Task: estimate the r2SCAN meta-GGA result for Zr<sub>2</sub>Ni<sub>6</sub>Cu (space group C2/m, monoclinic).
Answer: ΔH<sub>f</sub> -0.36 eV/atom

When Sr3(BO3)P (P63/mmc) is measured, the volume is 19.02 Å³/atom (diffraction).
Task: estimate the r²SCAN+rVV10 result for Sr3(BO3)P (space group P63/mmc).
Answer: volume per atom 18.9 A^3/atom

Task: estimate the r²SCAN+U result for CoNb<sub>2</sub>O<sub>6</sub> (space group Pbcn, orthorhombic).
Answer: ΔH<sub>f</sub> -2.66 eV/atom

Task: estimate the r²SCAN, with independent particles result for Ni<sub>2</sub>Se (space group Cmcm, orthorhombic).
Answer: extinction coefficient k of the film at 365 nm 2.08 and film refractive index at 365 nm 1.36